DFT results

Q: What does r²SCAN-L give for ScZrSiGeAs2 [Pmm2]?
A: The theoretical band gap is 0.00 eV.

Q: What does rSCAN give for Ba2MgTeO6 [Fm-3m]?
A: The theoretical band gap is 3.00 eV.

Task: estimate the r2SCAN result for BaCaH2N2 [I41md].
Answer: formation enthalpy -0.75 eV/atom

Task: estimate the HSE06 result for Ti2Pt2AlSb [I-42d].
Answer: theoretical direct gap Eg,dir 1.471 eV

Task: estimate the HSE06 result for CuInAl3GaS8 [R3m].
Answer: average electron effective mass 0.21 mₑ

Task: estimate the HSE06 result for In4N2AsSb [Pmm2] (remark: without LO-TO splitting).
Answer: highest Γ-point phonon frequency 447 cm⁻¹

Q: What does PBEsol give for Ru2Ni2GeSi [P4mm]?
A: The lowest ω_opt(Γ) (< 0 if imaginary) is 111.9 cm⁻¹.

Q: What does PBEsol give for Ti2TaPd3Ge3 [Amm2] (remark: doubtful)?
A: The intrinsic resistivity at 300 K is 72.5 μΩ·cm.

Task: estimate the PET-MAD-S 1.6 (machine-learned potential) result for GaAl4N5 [I-4].
Answer: lowest ω_opt(Γ) (< 0 if imaginary) 256.2 cm⁻¹, Tr(κL)/3 at room temperature 95.64 W/m·K, κL perpendicular to c at room temperature 99.18 W/m·K, c-axis phonon thermal conductivity κph at room temperature 88.58 W/m·K and direction-averaged lattice contribution to the thermal conductivity at room temperature with every element isotopically pure 99.28 W/m·K

Task: estimate the r2SCAN result for NiPtAl2 [P4/mmm] (uniaxial [001] strain of -0.8%).
Answer: cell volume per atom 13.2 Å³/atom

Q: What does PET-OMAD-S (machine-learned potential) give for TiIrAgCu [F-43m] (remark: without LO-TO splitting)?
A: The highest Γ-point phonon frequency is 242 cm⁻¹.

Task: estimate the PBEsol result for NiAs-type PtSn (biaxially strained by -0.75% in the (0001) plane).
Answer: lowest ω_opt(Γ) (< 0 if imaginary) 81.12 cm⁻¹

Task: estimate the PET-OMat-S (machine-learned potential) result for HfTiCN [P2/m].
Answer: bulk modulus B 248 GPa

Task: estimate the HSE12 result for InGaYP3 [P63mc].
Answer: theoretical direct gap Eg,dir 1.583 eV

Task: estimate the MACE-MPA-0 (machine-learned potential) result for Ba2WO5 [C2/c].
Answer: Hill shear modulus 37.72 GPa, E_Hill 97.35 GPa, frequency of the highest optical mode at Γ in the computed cell 795.3 cm⁻¹, isotropic Poisson ratio (VRH) 0.290, longitudinal wave velocity of the polycrystalline aggregate 4.434 km/s and polycrystalline transverse sound velocity 2.410 km/s

Q: What does MACE-MPA-0 (machine-learned potential) give for Zr4In2BO [P-3m1] (remark: without LO-TO splitting)?
A: The highest Γ-point phonon frequency is 421 cm⁻¹.

Q: What does PBEsol give for YCu2Zn3 [P6/mmm]?
A: The cell volume per atom is 15.3 Å³/atom.

Q: What does PBEsol give for GaN?
A: The cell volume per atom is 11.4 Å³/atom.
Experiment gives it a volume of 11.52 Å³/atom (diffraction).

Q: What does r2SCAN give for Ca5B3O9F [Cm] (at a pressure of 2 GPa)?
A: The lattice constant a is 8.078 Å, the unit-cell edge length b is 15.93 Å, the lattice parameter c is 3.507 Å, the density is 2.965 g/cm³, the average nearest-neighbor distance ⟨dNN⟩ is 1.681 Å and the shortest F–neighbor distance in the first coordination shell is 2.345 Å.
Experimentally, Ca5B3O9F (Cm) has a = 8.129, b = 16.051, c = 3.539 Å (diffraction structure determination, on the paper's own axes).

Q: What does PBEsol give for GaAl3N2Sb2 [P3m1]?
A: The cell volume per atom is 17.2 Å³/atom.

Q: What does PBEsol give for RbAgC2 [P4/mmm]?
A: The lowest ω_opt(Γ) (< 0 if imaginary) is 41.30 cm⁻¹, the mean clamped-ion dielectric constant is 3.373, the isotropically averaged refractive index n(λ → ∞) is 1.837 and the ne − no is 0.502.

Q: What does PBEsol give for SrRh2SiAs [I4mm]?
A: The bulk modulus B is 97 GPa.

Q: What does HSE06 give for K3LuBrCl5 [P1] (remark: doubtful)?
A: The harmonic mean of the directional hole effective masses is 3.993 mₑ.

Task: estimate the LDA result for HfReS2Te2 [P3m1].
Answer: N(E) within ~0.2 eV of EF 0.712 states/eV per atom